Calculated properties

* hexagonal InMnO3 (P63/mmc, no. 194), -2.4% biaxial strain in the (0001) plane: TPSS (remark: not the ground state) net spin moment 0.74 μ_B/atom
* 2H delafossite copper aluminum oxide: PET-OMAD-S (machine-learned potential) average volume per atom 9.9 Å³ per atom; vs experiment: volume = 9.99 Å³/atom (diffraction)
* monoclinic BaSrIn2O5 (Cc, no. 9), +0.5% uniaxial strain along [100]: HSE06@PBE calculated band gap 2.20 eV
* orthorhombic ordered Mg0.5Zn0.5O (Pmc21, no. 26), -1.6% uniaxial strain along [100]: PET-MAD-S 1.6 (machine-learned potential) (remark: without LO-TO splitting) highest phonon wavenumber at q = 0 (without LO–TO splitting) 563 cm^-1